Computed values

- HgBaS2 [No. 26]: r²SCAN-L volume 28.4 Å³/atom [experiment: volume = 27.86 Å³/atom (296 K, diffraction)]
- Nb3Au [Pm-3n]: optB88-vdW volume 17.9 Å³/atom [experiment: volume = 17.56 Å³/atom (diffraction)]
- thorium disilicide (ThSi2) [No. 191]: optB86b-vdW volume 20.4 Å³/atom [experiment: volume = 20.38 Å³/atom (diffraction)]
- yellow indium(I) chloride: PET-MAD (a learned potential that was trained on r²SCAN), at its own relaxed structure and not DFT's volume 29.2 Å³/atom [experiment: volume = 29.56 Å³/atom (diffraction)]
- alpha-vanadium(V) oxide: DFT-PBEsol volume 12.7 Å³/atom [experiment: volume = 12.65 Å³/atom (diffraction)]
- Ru4PrP12 [No. 204]: rVV10 volume 16.1 Å³/atom
- L12 Cu3Pt: DFT-r2SCAN volume 12.5 Å³/atom
- ThBa3Se7 [No. 44]: rev-vdW-DF2 volume 31.4 Å³/atom
- InNaSe2 [No. 166]: MS2 volume 23.8 Å³/atom [experiment: volume = 23.79 Å³/atom (diffraction)]
- ScCo2 [Fd-3m]: optB88-vdW volume 13.4 Å³/atom [experiment: volume = 13.63 Å³/atom (diffraction)]
- Cr3B4 [Immm]: optB86b-vdW volume 7.9 Å³/atom [experiment: volume = 8.20 Å³/atom (diffraction)]
- NaVSi2O6 [C2/c]: RPBE volume 11.4 Å³/atom [experiment: volume = 10.67 Å³/atom (diffraction)]
- rock-salt HfC [Fm-3m]: revPBE volume 12.7 Å³/atom
- chalcopyrite copper aluminum diselenide [No. 122]: HSEsol volume 21.3 Å³/atom [experiment: volume = 21.54 Å³/atom (diffraction)]
- Ba3Zr2S7 [P42/mnm]: optB86b-vdW volume 26.4 Å³/atom [experiment: volume = 26.32 Å³/atom (153 K, diffraction)]
- Laves phase Bi2Rb: r²SCAN+D4 volume 36.7 Å³/atom